Calculated properties

At the r2SCAN+rVV10 level, hexagonal elpasolite Cs2NaGaF6 shows a theoretical density of 4.77 g cm⁻³, an energy relative to the most stable decomposition products of -37 meV/atom and a cohesive energy of 4.23 eV atom⁻¹.
At the r²SCAN level, LiNi4O5 (space group I4/m) shows a volume per atom of 9 Å^3/atom.
According to r2SCAN+U, K2Mn3F8 (space group Cmmm) has a theoretical density of 3.45 g cm⁻³ and an energy relative to the most stable decomposition products of 22 meV/atom.
According to r²SCAN, YMg2Cu9 (space group P63/mmc) has a volume per atom of 14 Å^3/atom.
According to r²SCAN, UMn2Si2 (space group I4/mmm) has a maximum local moment m_max of 3.13 Bohr magnetons, a volume magnetization μ0M of 0.00 T, a spin polarization ratio at the Fermi energy (absolute value) of 0.00 % and an energy advantage of parallel spin alignment over the best alternative arrangement of -90 meV per magnetic atom.
Experimentally, TbMnO3 (Pnma) has a smallest direct gap of 1.7 eV (single crystal, 295 K, ellipsometry). At the r²SCAN level, hexagonal TbMnO3 (remark: 4f levels left out) shows a calculated Eg^dir of 1.00 eV.
According to r²SCAN, Ta7Mo (space group Cmmm) (remark: 60% if the elements aren't told apart) has a relative area of the most exposed facet family in the Wulff construction of 23.7 %.
At the r²SCAN level, the (01-12) surface plane of Cs2BaP2O6 (space group R-3m) shows a surface energy per unit area of 0.5 J/m².
According to GGA-PBEsol, the (001) surface of Sc4V23FeGe24 (space group C2) has a surface energy per unit area of 2.1 J/m².
According to HSE06+D3, Ag2SnSe2S (space group Cmc21) has a calculated Eg^dir of 0.97 eV, a calculated band gap including spin-orbit coupling of 0.90 eV, a theoretical density of 5.70 g cm⁻³ and an energy relative to the most stable decomposition products of 49 meV/atom.
According to r2SCAN+rVV10, Cu2ZnSiTe2Se2 (space group Fmm2) has a volume per atom of 24 Å^3/atom.
According to r²SCAN, Sr3PbMgO6 (space group R-3c) (spin polarisation off) has a volume per atom of 15 Å^3/atom.
At the GGA-PBEsol level, Ba3LaIn4 (space group P4/mmm) shows a bulk modulus K of 31 GPa.
At the r²SCAN level, the (20-3) surface of Mg15SnTe8S8 (space group C2) shows a surface energy per unit area of 0.5 J/m².
Experimentally, IrS2 (Pnma) has an optical gap of 0.9 eV (300 K, direct). According to HSE, IrS2 (space group Pnma) has a calculated Eg^dir of 1.19 eV.
At the r²SCAN level, the (112) surface of Rh2As (space group Pnma) shows a surface energy per unit area of 1.5 J/m².